Calculations on TaNb$_{3}$V$_{2}$N$_{6}$ in #156 (under biaxial strain of +0.75% in the (0001) plane) with MACE-MPA-0 (machine-learned potential) yield a cell volume per atom of 10.4 Å^3/atom.
Calculations on rhombohedral FeF3 in R-3c with PBEsol+U yield a cell volume per atom of 12.1 Å^3/atom. Measurements on it find a volume of 12.98 Å³/atom (diffraction).
Calculations on Sn$_{2}$GePb in #24 with PET-OMat-S (machine-learned potential) yield a cell volume per atom of 35.1 Å^3/atom.
Calculations on Ta$_{2}$WGe$_{6}$ in #21 ([100] axis strained uniaxially by -4.5%) with MACE-MPA-0 (machine-learned potential) yield a cell volume per atom of 15.5 Å^3/atom.
Calculations on CoAuC$_{4}$ in #166 with PBEsol yield a cell volume per atom of 9.4 Å^3/atom.
With PBEsol, we obtain for TiTaGe2 in Pmm2 a cell volume per atom of 16.1 Å^3/atom.
Calculations on PbCaVO$_{4}$ in #107 with PET-OMat-S (machine-learned potential) yield a cell volume per atom of 13.5 Å^3/atom.
With PET-OMAD-S (machine-learned potential), we obtain for Sn2HfGeSi2N8 in Pm (+0.8% biaxial strain in the (001) plane) a cell volume per atom of 13.7 Å^3/atom.
Calculations on ordered Cd$_{0.5}$Zn$_{0.5}$Se in #156 with PBE+D3(BJ) yield a cell volume per atom of 25.8 Å^3/atom.
Calculations on niobium(III) nitride in #109 (under biaxial strain of -2% in the (100) plane) with PET-OMat-S (machine-learned potential) yield a cell volume per atom of 10.8 Å^3/atom. In experiments on unstrained NbN (Fm-3m), the volume is 10.52 Å³/atom (diffraction).
Calculations on BaSr$_{2}$Nb$_{3}$O$_{9}$ in #164 with PBEsol yield a cell volume per atom of 13.2 Å^3/atom.
Calculations on NaH in Fm-3m (-2.4% uniaxial strain along [001]) with LDA yield a cell volume per atom of 12.8 Å^3/atom. In experiments on unstrained NaH (Fm-3m), the volume is 14.53 Å³/atom (diffraction).
Calculations on TiMo in #65 with r2SCAN yield a cell volume per atom of 15.8 Å^3/atom.
Calculations on CuInAl in #216 with PBE yield a cell volume per atom of 18.9 Å^3/atom.
Calculations on Sn$_{2}$CGe in #160 (under biaxial strain of +1.5% in the (0001) plane) with LDA yield a cell volume per atom of 21.8 Å^3/atom.
With GFN1-xTB (tight binding), we obtain for Ga$_{3}$AlAs$_{3}$Sb in #156 (under biaxial strain of +1.2% in the (10$\bar{1}$0) plane) a cell volume per atom of 24.9 Å^3/atom.